Calculated properties

Q: What does r2SCAN meta-GGA give for KSnH [Ama2, orthorhombic]?
A: The V/N is 28 Å³/atom.

Q: What does r2SCAN meta-GGA give for CsAcSe2 [P63/mmc] (+0.8% biaxial strain in the (11-20) plane)?
A: The V/N is 39 Å³/atom.

Task: estimate the HISS result for GeSi5C2 [Pmm2, orthorhombic] (+3.6% axial strain in the [100] direction).
Answer: V/N 15 Å³/atom

Q: What does r2SCAN+SOC give for CaScPt2Zn [I-4m2, tetragonal]?
A: The V/N is 20 Å³/atom.

Q: What does DFT (PBEsol) give for L10 CoPt (-1.2% axial strain in the [110] direction)?
A: The V/N is 13 Å³/atom.
Measurements on unstrained CoPt (P4/mmm) find a volume of 13.34 Å³/atom (diffraction).

Q: What does DFT-LDA give for PdNiSi4 [R-3m, rhombohedral]?
A: The V/N is 14 Å³/atom.

Task: estimate the DFT (PBEsol) result for Al4N3P [Cm, monoclinic].
Answer: V/N 13 Å³/atom

Q: What does DFT (PBEsol) give for Ag3As11 [Cm, monoclinic] (-2% (001) biaxial strain)?
A: The V/N is 24 Å³/atom.

Q: What does DFT-LDA give for Na2HgTe2 [I4/mmm, tetragonal]?
A: The V/N is 34 Å³/atom.

Q: What does r2SCAN meta-GGA give for CsRbMg2Sb2 [P4mm, tetragonal]?
A: The V/N is 36 Å³/atom.

Task: estimate the HSE06 hybrid DFT result for In2Ga2Sb3As [P3m1, trigonal].
Answer: V/N 30 Å³/atom

Q: What does DFT (PBEsol) give for KBaSb [P63/mmc, hexagonal]?
A: The V/N is 37 Å³/atom.

Q: What does r2SCAN meta-GGA give for NbCoNiSi2 [I-4m2]?
A: The V/N is 13 Å³/atom.

Q: What does SCAN+rVV10 give for HfTaF6 [Fm-3m, cubic] (remark: doubtful: a missing or small moment may come from starting with too little spin, or none)?
A: The V/N is 17 Å³/atom.

Q: What does rev-vdW-DF2 give for Sc4Zr [I4/m, tetragonal]?
A: The V/N is 23 Å³/atom.

Task: estimate the vdW-DF3-opt2 result for Cu3AsSe4 [P-43m, cubic] (under 1.5 GPa pressure).
Answer: V/N 21 Å³/atom